Computed values

HSE06 hybrid DFT run on B2 RhGa finished: density of states within about 0.2 eV of the Fermi level = 0.223 states/eV per atom, mean Fermi velocity = 7.527 10⁵ m/s
mBEEF run on Au2 Ga1 Mg1 (Fm-3m), biaxial ε_∥ = +1.6%, (001) plane finished: volume = 16.3 Å³ per atom [experiment: unstrained Au2 Ga1 Mg1 (P63/mmc): volume 17.91 Å³/atom (297 K, diffraction)]
r2SCAN meta-GGA run on Mg2Zn3S2Te3 (R3m), -1% uniaxial strain along [1-100] finished: mean electron mass = 0.23 electron masses
DFT-LDA run on Pb4 S6 Se1 Sn3 (Cm) (remark: doubtful: it includes the strain energy of another functional's geometry) finished: energy of formation = -0.67 eV per atom
HSE06 hybrid DFT run on NaBeBi (P4/nmm) finished: calculated band gap = 0.83 eV
DFT (PBEsol) run on Ni6 Pb1 Zn1 (P-6m2) finished: volume = 12.1 Å³ per atom
PBEsol+SOC run on Co3 Pd5 (P4/mmm) finished: net moment = 0.92 μB per atom
r2SCAN+D3(BJ) run on C₂₀H₈O₂ (P2₁/c) finished: energy of formation = -0.01 eV per atom